ordered Hg0.75Cd0.25 (space group P6_3/mmc) / PBE (remark: doubtful) / mean nearest-neighbor separation: 3.275 angstrom / lattice parameter along the a axis: 6.592 angstrom / average of the 12 shortest interatomic distances from the Hg site: 3.314 angstrom
α-Ge3N4, +4.5% (0001) biaxial strain, out-of-plane dimension fixed / PBE0 / theoretical lowest direct bandgap: 3.376 eV
Cd2SSe (space group P4/mmm) / PW91 / Voigt–Reuss–Hill shear modulus: 33.73 GPa / VRH-averaged elastic modulus E: 86.82 GPa / single-crystal elastic constant C11: 110.1 GPa / single-crystal elastic constant C12: 53.33 GPa / single-crystal elastic constant C13: 40.12 GPa / single-crystal elastic constant C33: 123.9 GPa
rutile GeO2, under uniaxial strain of -1.6% in the [100] direction / SevenNet-l3i5 (machine-learned potential) (remark: without LO-TO splitting) / top zone-centre optical mode: 800 1/cm; vs experimental value: unstrained GeO2 (rutile-type, P42/mnm): highest zone-centre phonon = 873 cm⁻¹ (300 K, micro-Raman spectroscopy)
Ni-Ag-Cu-In compound NiAgCuIn (space group Pmmm) / vdW-DF-cx / density of electronic states g(E) within roughly 0.2 eV on either side of the Fermi level: 0.411 states/eV per atom / mean magnitude of the group velocity on the Fermi surface: 6.586 10⁵ m/s
Ni-Mn compound NiMn (space group Amm2) / rev-vdW-DF2 / theoretical E_g: 0.00 eV; vs experimental value: NiMn (L1_0, P4/mmm): band gap = 0 eV (a metal, no gap)
In4PAs3 (space group Amm2) / PBEsol / lattice parameter along the a axis: 4.267 angstrom / lattice parameter b: 8.538 angstrom / c lattice constant: 12.08 angstrom / ρ_calc: 5.397 g/cm^3 / mean nearest-neighbor separation: 2.594 angstrom
TiNiSi2 (space group P4/mmm), +1% uniaxial strain along [001] / PBEsol / density of electronic states g(E) within roughly 0.2 eV on either side of the Fermi level: 0.480 states/eV per atom / E_strained − E_unstrained: 0.843 meV atom⁻¹ / uniaxial stress σ (positive in tension): 2.120 GPa